First-principles data

| formula | space group | case | theory | result | lab value |
|---|---|---|---|---|---|
| Ga$_{2}$TeSe | R3m | two-dimensional structure, 1 layer | vdW-DF2 | calculated min. direct gap 1.258 eV | GaTe0.5Se0.5 (alloy, monoclinic, C2/m): band gap = 1.8 eV (nanostructure, photoluminescence) |
| Hf$_{2}$ZrTiO$_{8}$ | P$\bar{4}$2m | Ta$_\text{Zr}$ defect, 1 in 4 | r2SCAN+D3(BJ)-ATM | total spin magnetic moment of the cell 1 Bohr magnetons; largest single-site spin moment (m$_{max}$) 0.346 Bohr magnetons | - |
| Co$_{3}$PtSi$_{4}$ | R3 | - | DFT-PBE | density of states within about 0.4 eV of the Fermi energy 0.350 states/eV per atom | - |
| WGeSi(110) surface | I4mm | 6.9 Å film | DFT-PBE | density of states within about 0.2 eV of the Fermi energy 0.659 states/eV per atom | - |